DFT results

In experiments on NiF2 (P42/mnm), the shear modulus is 45.2 GPa (single crystal, Voigt-Reuss-Hill average of measured single-crystal constants), the Poisson's ratio is 0.331 (rutile, 300 K, Hill average from single-crystal elastic constants, ultrasonic pulse), the C11 is 145 GPa (300 K, ultrasonic pulse superposition), the C12 is 110.4 GPa (300 K, ultrasonic pulse superposition) and the C13 is 90.9 GPa (300 K, ultrasonic pulse superposition).
Q: What does rVV10 give for rutile nickel difluoride?
A: The G_iso is 35.9 GPa, the E (polycrystalline average) is 97.9 GPa, the Poisson's ratio (polycrystalline average) is 0.362, the elastic stiffness c11 is 133 GPa, the elastic stiffness c12 is 114 GPa and the elastic stiffness c13 is 92.2 GPa.

Experimentally, Mn2BiO5 (Pbam) has a bulk modulus of 138 GPa (synchrotron powder XRD in diamond anvil cell).
Q: What does r²SCAN+D3, Reuss's bound, as under hydrostatic pressure give for mullite-type Mn₂BiO₅?
A: The incompressibility is 146 GPa.

Experimentally, FeSe (P4/nmm) has a = 3.765, c = 5.518 Å (tetragonal).
Q: What does vdW-DF2 give for tetragonal ferrous selenide?
A: The unit-cell edge length a is 3.888 angstrom and the unit cell dimension c is 5.923 angstrom.

Measurements on Ru3Ba4O10 (Cmce) find a bulk modulus of 113.3 GPa (X-ray diffraction to 5.4 GPa).
Task: estimate the BEEF-vdW result for orthorhombic Ru₃Ba₄O₁₀ (Cmce, orthorhombic).
Answer: incompressibility 93 GPa

In experiments on I (Cmce), the band gap is 1.3 eV.
Q: What does PBE0 give for orthorhombic I (Cmce) (on the r2SCAN+rVV10 structure)?
A: The computed minimum vertical gap between the valence and conduction bands is 2.67 eV.

Experiment gives Nb3Sn (Pm-3n) a Young's modulus of 130 GPa (A15, polycrystal, 300 K, reacted layer, about 1-2 at.% Cu, slightly Sn-poor, vibrating reed), a C11 of 253.8 GPa (single crystal, 300 K, 24.5 at.% Sn, ultrasonic) and a C12 of 112.4 GPa (single crystal, 300 K, 24.5 at.% Sn, ultrasonic).
Task: estimate the PBE0 result for A15 niobium stannide (Pm3̄n, cubic).
Answer: G_iso 7.68 GPa, E (polycrystalline average) 22.7 GPa, Poisson's ratio (polycrystalline average) 0.479, elastic stiffness c11 189 GPa, elastic stiffness c12 175 GPa and elastic stiffness c13 175 GPa

Experiment gives Mg3Bi2 (P-3m1) a bulk modulus of 37 GPa (trigonal CaAl2Si2-type, 300 K, equation of state fit to powder XRD).
Q: What does r²SCAN+rVV10 give for alpha-trimagnesium dibismuthide (P3̄m1, trigonal)?
A: The incompressibility is 42 GPa.

As measured, RuAl (Pm-3m) has a bulk modulus of 208 GPa.
Q: What does rVV10 give for B2 RuAl (Pm-3m)?
A: The incompressibility is 199 GPa.

Q: What does r2SCAN meta-GGA give for trirutile zinc tantalate (at the r2SCAN+D4 geometry)?
A: The electronic dielectric constant is 5.10.

In experiments on NaBiO3 (R-3), the volume is 14.30 Å³/atom (diffraction).
Task: estimate the optB88-vdW result for ilmenite sodium metabismuthate.
Answer: mean atomic volume 14.7 A^3/atom

In the lab, Si3N4 (Fd-3m) shows a band gap of 5.05 eV (γ, spinel, direct).
Task: estimate the HSE06 hybrid DFT result for gamma-trisilicon tetranitride (with r2SCAN cell and atomic positions).
Answer: computed band gap 4.76 eV

Task: estimate the DFT (PBEsol) result for L21 InTiPd₂.
Answer: formation energy from the elements -0.60 eV per atom

Q: What does BLYP give for wolframite-type magnesium wolframate (P2/c, monoclinic)?
A: The G_iso is 49.7 GPa, the E (polycrystalline average) is 132 GPa, the Poisson's ratio (polycrystalline average) is 0.325, the elastic stiffness c11 is 203 GPa, the elastic stiffness c12 is 78.2 GPa and the elastic stiffness c13 is 85.0 GPa.

Measurements on GaHfNi2 (Fm-3m) find a = 6.045 Å (diffraction).
Q: What does DFT (PBE) give for cubic GaHfNi₂ (Fm3̄m, cubic)?
A: The unit-cell edge length a is 6.087 angstrom.

When Mn2Sb (P4/nmm) is measured, a = 4.078, c = 6.557 Å (Cu2Sb type).
Task: estimate the r2SCAN meta-GGA result for tetragonal Mn2Sb (P4/nmm).
Answer: unit-cell edge length a 4.169 angstrom and unit cell dimension c 6.505 angstrom

Task: estimate the LAK result for Heusler AlHfPd₂.
Answer: formation energy from the elements -0.71 eV per atom

In experiments on Mg(OH)2 (P-3m1), the electronic permittivity is 2.5 (brucite, single crystal, along c, square of measured refractive index).
Q: What does DFT-LDA give for brucite Mg(OH)2 (P-3m1)?
A: The electronic dielectric constant is 2.78.

Experiment gives La3S4 (I-43d) a = 8.73 Å.
Task: estimate the DFT-LDA result for Th3P4-type La₃S₄.
Answer: unit-cell edge length a 8.548 angstrom

Q: What does DFT (PBE) give for Ru2TiGe (Fm-3m)?
A: The formation energy from the elements is -0.68 eV per atom.

Experimentally, SnTe (Fm-3m) has a band gap of 0.18 eV (NaCl type, 300 K).
Q: What does G₀W₀@r²SCAN give for rocksalt tin monotelluride (with r2SCAN cell and atomic positions)?
A: The computed minimum vertical gap between the valence and conduction bands is 0.27 eV.

Experimentally, AlN (P63mc) has a shear modulus of 131 GPa (ceramic, average over several tests, plate impact tests), a Young's modulus of 320 GPa (ceramic), a Poisson's ratio of 0.238 (ceramic, hot pressed, 2 um grains, 1% voids), a C11 of 410.5 GPa (single crystal, ultrasonic pulse-echo), a C12 of 149 GPa and a C13 of 100 GPa.
Q: What does BEEF-vdW give for wurtzite AlN (P63mc)?
A: The G_iso is 125 GPa, the E (polycrystalline average) is 308 GPa, the Poisson's ratio (polycrystalline average) is 0.234, the elastic stiffness c11 is 379 GPa, the elastic stiffness c12 is 125 GPa and the elastic stiffness c13 is 93.4 GPa.

Q: What does rVV10 give for tetragonal barium molybdate(VI)?
A: The G_iso is 26.0 GPa, the E (polycrystalline average) is 69.0 GPa, the Poisson's ratio (polycrystalline average) is 0.325, the elastic stiffness c11 is 98.9 GPa, the elastic stiffness c12 is 59.2 GPa and the elastic stiffness c13 is 47.7 GPa.

Task: estimate the vdW-DF2 result for layered VLiO₂.
Answer: mean atomic volume 9.3 A^3/atom

Task: estimate the B3LYP result for monoclinic NbYbSr₂O₆ (P2₁/c, monoclinic).
Answer: spin magnetic moment of Yb 0.98 μB

Task: estimate the SCAN result for tetragonal trimanganese tetroxide (I4₁/amd, tetragonal).
Answer: computed minimum vertical gap between the valence and conduction bands 1.37 eV

Measurements on Ni3Ta (P21/m) find a = 4.532, b = 5.125, c = 8.632 Å (quoted cell, on the paper's own axes).
Task: estimate the LAK result for monoclinic Ni₃Ta.
Answer: unit-cell edge length a 4.568 angstrom, cell parameter along the b axis 5.155 angstrom, unit cell dimension c 8.680 angstrom and interaxial angle β 100.86 degrees

As measured, NiFe2O4 (Fd-3m) has a shear modulus of 73.4 GPa (polycrystal, 298 K), a Young's modulus of 180 GPa and a Poisson's ratio of 0.327 (polycrystal, 298 K).
Task: estimate the HSEsol result for inverse spinel diiron nickel tetraoxide (Imma, orthorhombic).
Answer: G_iso 80.1 GPa, E (polycrystalline average) 214 GPa and Poisson's ratio (polycrystalline average) 0.334

Experimentally, Be2SiO4 (R-3) has a volume of 8.75 Å³/atom (298 K, diffraction).
Task: estimate the MS2 result for phenacite (beryllium orthosilicate).
Answer: mean atomic volume 8.8 A^3/atom

In experiments on SrZrO3 (Pnma), the formation enthalpy is -1767.3 kJ/mol (298 K).
Q: What does HSE06 hybrid DFT give for orthorhombic strontium zirconium oxide (Pnma, orthorhombic)?
A: The formation energy from the elements is -3.42 eV per atom.

Q: What does DFT (PBEsol) give for C15 V₂Hf?
A: The spin magnetic moment of V is 0.00 μB.

In experiments on AgGaS2 (I-42d), a = 5.755 Å.
Task: estimate the vdW-DF2 result for chalcopyrite AGS (I4̄2d, tetragonal).
Answer: unit-cell edge length a 5.982 angstrom and unit cell dimension c 10.780 angstrom

Q: What does optB88-vdW give for C15 Co₂Nb?
A: The spin magnetic moment of Nb is 0.00 μB and the spin magnetic moment of Co is 0.00 μB.